{"compound": "oxovanadium(V) phosphate", "space_group": "C2/c", "method": "HSE03", "computed lowest direct band-gap energy E_dir [eV]": 2.135}
{"compound": "InGaSeTe", "space_group": "R3m", "system": "+1% biaxial strain in the (0001) plane", "method": "PBE+D3(BJ)", "strain energy per atom [meV per atom]": 1.211, "average in-plane stress (tensile positive) [GPa]": 0.700}
{"compound": "FeMo", "space_group": "Pm-3m", "method": "revPBE", "D(EF) [states/eV per atom]": 0.759, "avg. Fermi velocity vF [10⁵ m/s]": 4.158, "DOS spin polarization near EF [%]": 24.13, "C11 [GPa]": 254.9, "C12 [GPa]": 185.5, "C44 [GPa]": 107.5}
{"compound": "Ba2TiNbO6", "space_group": "P4/mmm", "method": "DFT-PBE", "formation energy [eV atom⁻¹]": -3.0}
{"compound": "Pd4GeSi3", "space_group": "Pm", "method": "revPBE", "formation energy [eV atom⁻¹]": -0.5}
{"compound": "Zr2SiPb", "space_group": "Pmn21", "system": "-2% uniaxial strain parallel to [010]", "method": "DFT-PBEsol", "strain energy per atom [meV per atom]": 2.727, "axial stress under uniaxial loading (tensile positive) [GPa]": -2.167}
{"compound": "dimagnesium silicate", "space_group": "I4/mmm", "system": "2.5 GPa", "method": "rigid-ion Morse (force field)", "V/N [Å3/atom]": 9, "lab value": "Mg2SiO4 (Pnma) at ambient pressure: volume = 10.34 Å³/atom (296 K, diffraction)"}
{"compound": "HfMoP2", "space_group": "Imm2", "system": "-2.4% uniaxial strain along [001], other dimensions held", "method": "DFT-PBEsol", "density of states within about 0.2 eV of the Fermi energy [states/eV per atom]": 0.182, "avg. Fermi velocity vF [10⁵ m/s]": 3.106, "strain energy per atom [meV per atom]": 7.824, "axial stress under uniaxial loading (tensile positive) [GPa]": -6.827}
{"compound": "BaTaNb2O6", "space_group": "Cm", "method": "LAK", "remark": "doubtful: it includes the strain energy of another functional's geometry", "formation energy [eV atom⁻¹]": -2.6}
{"compound": "NbW3", "space_group": "P2/m", "method": "DFT-PBEsol", "V/N [Å3/atom]": 16}
{"compound": "PtCo2Si3", "space_group": "P4/mmm", "method": "PET-OMat-S (machine-learned potential)", "remark": "without LO-TO splitting", "top zone-centre optical mode [cm^-1]": 331}
{"compound": "B2 MgAg", "method": "DFT-PBEsol", "V/N [Å3/atom]": 18, "lab value": "volume = 16.85 Å³/atom (diffraction)"}
{"compound": "Zn5S3Se2", "space_group": "Cm", "method": "HSE06+D3(BJ)-ATM", "computed lowest direct band-gap energy E_dir [eV]": 2.915}
{"compound": "Cu2CdSnO4", "space_group": "P-3m1", "system": "+0.75% biaxial strain parallel to (0001)", "method": "DFT-PBEsol", "DOS spin polarization near EF [%]": -36.13, "largest local magnetic moment (spin contribution) [Bohr magnetons]": 0.177, "strain energy per atom [meV per atom]": 0.452, "average in-plane stress (tensile positive) [GPa]": 0.872}
{"compound": "Pt8Ge3Si5", "space_group": "Pm", "system": "+0.5% biaxial strain parallel to (001)", "method": "DFT-PBE", "lattice constant a [Å]": 5.742, "unit cell dimension b [Å]": 3.680, "unit-cell edge length c [Å]": 12.10, "theoretical density [g/cm³]": 12.46, "mean nearest-neighbour distance [Å]": 2.452, "shortest Si–neighbor distance in the first coordination shell [Å]": 2.411}
{"compound": "ZrSnS2Se2", "space_group": "P3m1", "system": "at the lattice parameters of TiSnS2Se2", "method": "B3LYP", "computed bandgap energy [eV]": 1.3}
{"compound": "TiBiSc2O6", "space_group": "R3", "method": "DFT-PBE", "net magnetization [Bohr magnetons per atom]": 0.1}
{"compound": "HfZr3Si4", "space_group": "Pm", "method": "rev-vdW-DF2", "formation energy [eV atom⁻¹]": -0.9}
{"compound": "SnGe", "space_group": "I-4m2", "method": "DFT-PBEsol", "lattice constant a [Å]": 5.444, "unit-cell edge length c [Å]": 3.037, "theoretical density [g/cm³]": 7.059, "mean nearest-neighbour distance [Å]": 2.826, "shortest Sn–neighbor distance in the first coordination shell [Å]": 2.826, "longest Sn bond length in the first coordination shell [Å]": 3.037}
{"compound": "zinc blende boron monophosphide", "method": "PBE+D3(BJ)", "remark": "without LO-TO splitting", "top zone-centre optical mode [cm^-1]": 821, "lab value": "highest zone-centre phonon = 794 cm⁻¹ (zinc blende, 300 K, Raman scattering)"}
{"compound": "Hf5ZrN6", "space_group": "P-62m", "system": "+0.75% uniaxial strain parallel to [0001]", "method": "CHGNet 0.3.0 (machine-learned potential)", "strain energy per atom [meV per atom]": 0.470, "axial stress under uniaxial loading (tensile positive) [GPa]": 1.730}
{"compound": "ZrTi3O8", "space_group": "C2/m", "system": "+1% biaxial strain parallel to (001)", "method": "DFT-PBE", "computed bandgap energy [eV]": 1.9}
{"compound": "ZrNbCN", "space_group": "R3m", "method": "PET-OMat-S (machine-learned potential)", "V/N [Å3/atom]": 12}
{"compound": "MoVS2Se2", "space_group": "P-6m2", "system": "+1.2% biaxial strain in the (0001) plane", "method": "PBE+D3(BJ)", "lattice constant a [Å]": 3.245, "unit-cell edge length c [Å]": 12.20, "theoretical density [g/cm³]": 5.506, "mean nearest-neighbour distance [Å]": 2.446, "shortest V–neighbor distance in the first coordination shell [Å]": 2.470, "longest V bond length in the first coordination shell [Å]": 2.470}